| crystal | space group | case | method | remark | V/N [A^3/atom] | expt. |
|---|---|---|---|---|---|---|
| CeP2O6F2 | P-3m1, trigonal | - | r2SCAN+rVV10 | - | 14 | - |
| AgGa0.5Al0.5O2 | R-3m | random alloy | r²SCAN | - | 11 | - |
| EuFe4P12 | Im-3, cubic | - | r²SCAN | - | 14 | - |
| Cu0.625Mg0.375WO4 | P2/c, monoclinic | random mixed crystal | r²SCAN | The cell didn't keep the structure that is given, since it was strained by 5%, so its values are those of a distorted form | 11 | - |
| Ca2Ge0.5Si0.5O4 | Pnma, orthorhombic | random mixed crystal | r²SCAN | - | 14 | - |
| SnGe7Te8 | R3m, rhombohedral | - | r2SCAN+rVV10 | - | 28 | - |
| iridium pentafluoride | C2/c, monoclinic | - | r2SCAN+rVV10 | - | 13 | - |
| Sr3Si0.875Ge0.125O | Pnma, orthorhombic | random mixed crystal | r2SCAN+rVV10 | - | 25 | - |
| V3Ge0.5Al0.5 | Pm-3n, cubic | random mixed crystal | r²SCAN | - | 14 | - |
| SrPdF4 | I4/mcm, tetragonal | - | r²SCAN | - | 15 | - |
| Sc0.5Al0.5B2 | P6/mmm, hexagonal | random mixed crystal | r²SCAN | - | 9 | - |
| Na8Ga2O7 | P21/c, monoclinic | - | r²SCAN | - | 13 | volume = 13.38 Å³/atom (diffraction) |